| Crystal | Space group | System | Theory | Remark | Result | expt. |
|---|---|---|---|---|---|---|
| technetium silicide TcSi | P2$_{1}$3, no. 198 | - | PET-OMAD-S (machine-learned potential) | without LO-TO splitting | top optical phonon 444 cm⁻¹ | - |
| tantalum indium nitride TaInN$_{2}$ | P3m1, no. 156 | - | MACE-MPA-0 (machine-learned potential) | doubtful: it relaxed to a cell whose proportions differ from the given one's by over 8% | lowest optical phonon at the zone centre (negative if imaginary) 39.47 cm⁻¹ | - |
| lithium iodide LiI | Fm$\bar{3}$m, no. 225 | ε$_{biax}$ = -1.5% in the (001) plane | HSE06@PBE | - | computed smallest direct gap 5.514 eV | unstrained LiI (rock salt, Fm-3m): band gap = 6.1 eV (mostly low-temperature values) |
| zinc-blende ZnS | - | P = 9 GPa | PBEsol+D3 | - | mean electron mass 0.18 electron masses | ZnS (F-43m) at ambient pressure: electron mass = 0.2 m_e (infrared cyclotron resonance in pulsed fields) |
| Ru-Al compound Ru$_{2}$Al$_{3}$ | I4/mmm, no. 139 | - | DFT-PBEsol | - | Drude plasma energy (mean over directions) 4.305 eV; Drude plasma energy (in the basal plane) 4.838 eV; Drude plasma energy (along c) 2.965 eV; resistivity times mean free path, ρλ (mean over directions) 16.81 10⁻¹⁶ Ω m²; resistivity times mean free path, ρλ (in the basal plane) 13.68 10⁻¹⁶ Ω m²; resistivity times mean free path, ρλ (along c) 31.02 10⁻¹⁶ Ω m² | - |
| indium aluminum nitride InAlN$_{2}$ | P3m1, no. 156 | - | DFT-PBE | - | volume 13.3 Å³ per atom | - |
| BaSrCd4As4 | C2/m | - | DFT-PBEsol | - | shear modulus (Hill average) 28.60 GPa; Young's modulus (Hill average) 72.59 GPa; highest zone-centre vibration of the computed cell 179.1 cm⁻¹; energy of mixing from BaCd2As2 and SrCd2As2 in the P-3m1 structure 4.271 meV/atom; Poisson's ratio (Hill average) 0.269; longitudinal speed of sound in a polycrystal 3.813 km/s | - |
| face-centered cubic Pd | - | P = 8 GPa | DFT-PBEsol | - | volume 14.0 Å³ per atom | Pd (Fm-3m) at ambient pressure: volume = 14.75 Å³/atom (diffraction) |